CaCo$_2$P$_2$ in I4/mmm, no. 139 by PBE => magnetic moment 0.22 μB/atom
HfZrS$_3$Se in P3m1, no. 156 by PBE+D3(BJ) => hole mass (harmonic mean over directions) 0.293 m_e, shear modulus (Hill average) 27.78 GPa, Young's modulus (Hill average) 67.39 GPa, elastic constant C11 135.7 GPa, elastic constant C12 26.45 GPa
Sn$_4$C$_3$Ge in P-43m, no. 215 by PBE => bulk modulus 90 GPa
TiMnGa2 in Cmmm by SevenNet-l3i5 (machine-learned potential) => bulk modulus 99 GPa
ZrW2HfSi4 in Pm by SevenNet-l3i5 (machine-learned potential) (remark: doubtful: it relaxed to a cell whose proportions differ from the given one's by over 8%) => volume 15.6 Å³/atom
WV2ReS8 in Pmm2 by rev-vdW-DF2 => density of states within about 0.4 eV of the Fermi level 0.295 states/eV per atom
wurtzite GaSb in P63mc by r²SCAN => calculated band gap 0.41 eV [experiment: GaSb (P63mc): band gap = 0.84 eV (nanostructure, monochromated valence EELS onset)]
NiO, ultrathin sheet, uniaxially strained in-plane by +2.4%, normal to a shortest lattice vector, remaining dimensions unchanged by PBEsol => magnetic moment 0.55 μB/atom